Computed values

PBEsol run on TbPtC2 (space group Amm2, No. 38), under uniaxial strain of +1% in the [100] direction finished: a = 3.629 Å, lattice constant b = 4.683 Å, cell parameter along the c axis = 6.431 Å, theoretical density = 11.49 g/cm3, mean nearest-neighbour distance = 1.885 Å, shortest C–neighbor distance in the first coordination shell = 1.372 Å
TASK run on Cd2ZnSSe2 (space group Cmc21, No. 36), uniaxial strain ∥ [100]: +2.4%, transverse dimensions constant finished: theoretical bandgap = 2.41 eV
r²SCAN+rVV10 run on CrFCl2 (space group Immm), -1% biaxial strain in the (001) plane finished: atomic volume = 18.4 Å3/atom
rVV10 run on C4H8N2O2Se (space group P-1, No. 2), under uniaxial strain of +3% in the [010] direction (remark: doubtful: two programs disagree under rVV10) finished: directional harmonic mean hole mass ⟨1/mh*⟩⁻¹ = 2.739 m_e
r²SCAN+rVV10 run on Mn2FePd9 (space group P-3m1, No. 164), constrained to the Mn2FeNi9 lattice finished: magnetic moment = 1.10 μB per atom
PBEsol run on Si3Ge6C (space group R3m), +2% uniaxial strain along [0001], other dimensions held finished: average DOS within approximately ±0.2 eV of the Fermi level = 0.074 states/eV per atom, energy difference ΔE with respect to the unstrained lattice = 4.474 meV/atom, σ (uniaxial, tension positive) = 3.657 GPa
r²SCAN+rVV10 run on MnNb2O6 (space group P42/mnm), on the lattice of CuNb2O6 finished: highest spin magnetic moment among all atomic sites = 4.167 Bohr magnetons
PBEsol+D3(BJ) run on Mg2CdZnS4 (space group P3m1, No. 156), P3m1 atomic arrangement with 10% mixed pairs (remark: doubtful: it includes the strain energy of another functional's geometry) finished: energy per atom referenced to the P3m1-ordered phase with 20% unlike pairs = -0.026 meV/atom
r²SCAN run on Pt4Co2PdNi (space group Amm2, No. 38) finished: magnetic moment = 0.90 μB per atom
HSE12 run on ZrNi2Si2 (space group I4/mmm, No. 139), biaxially strained by +1% in the (100) plane finished: atomic volume = 13.6 Å3/atom; vs measured: unstrained ZrNi2Si2 (I4/mmm): volume 13.61 Å³/atom (diffraction)
rVV10 run on GeF4 (space group C2/c), +1% biaxial strain in the (010) plane finished: electron band mass = 0.72 m_e
BLYP run on CaPb2O5 (space group C2/c) finished: electron band mass = 0.23 m_e
OFR2 run on Sr2Zn4GeSi3 (space group P-4m2, No. 115), biaxially strained by -1% in the (001) plane finished: average DOS within approximately ±0.2 eV of the Fermi level = 0.186 states/eV per atom, energy difference ΔE with respect to the unstrained lattice = 1.914 meV/atom, mean biaxial stress (tension positive) = -1.627 GPa
HISS run on Zr6CSb (space group R-3, No. 148) finished: atomic volume = 20.8 Å3/atom
BEEF-vdW run on Zr3Mn2Pd (space group P4/mmm, No. 123) (remark: doubtful: the average over energy may be far from the value at the Fermi level itself, and can even change the other way) finished: average DOS within approximately ±0.2 eV of the Fermi level = 0.527 states/eV per atom
PBEsol+DMFT run on Ga4NbSe8 (space group C2/m, No. 12) finished: largest local d moment surviving at long times in the paramagnet = 0.421 Bohr magnetons, maximum short-time (τ = 0) d-shell moment = 1.720 Bohr magnetons, mass enhancement factor = 1.276
MACE-MPA-0+D3(BJ) (machine-learned potential) run on C18H4Cl4As4S4 (space group P-1, No. 2), 2 GPa (remark: without LO-TO splitting) finished: highest optical phonon frequency at Γ = 3099 cm⁻¹
PBEsol run on ZnHg3STe3 (space group Pmm2, No. 25) finished: shear modulus (VRH average) = 16.31 GPa, Young's modulus (Voigt–Reuss–Hill average) = 43.82 GPa, ν_VRH = 0.343, longitudinal wave velocity of the polycrystalline aggregate = 3.031 km s⁻¹, transverse elastic wave velocity in the polycrystal = 1.481 km s⁻¹, Debye temperature derived from elastic moduli = 159.1 K
r²SCAN run on NaBaHgBi (space group F-43m, No. 216), biaxially strained by +1% in the (111) plane finished: electron band mass = 0.19 m_e
PBEsol run on TiNi3 (space group Fm-3m, No. 225) finished: average DOS within approximately ±0.2 eV of the Fermi level = 0.831 states/eV per atom, average Fermi velocity = 2.607 10⁵ m/s
r²SCAN run on LaIrCu (space group Imma, No. 74) finished: atomic volume = 18.3 Å3/atom
HSE06+D3(BJ) run on C4H5NO4Se (space group P-1, No. 2) finished: atomic volume = 10.7 Å3/atom
optPBE-vdW run on NbV2P (space group Cmcm, No. 63), biaxially strained by -1% in the (001) plane finished: average DOS within approximately ±0.2 eV of the Fermi level = 0.601 states/eV per atom
PBEsol run on MnTiVO4 (space group Cm, No. 8), biaxially strained by +0.8% in the (010) plane finished: electron spin polarization in an energy window around EF = -57.93 %, highest spin magnetic moment among all atomic sites = 4.162 Bohr magnetons, energy difference ΔE with respect to the unstrained lattice = 1.117 meV/atom, mean biaxial stress (tension positive) = 2.548 GPa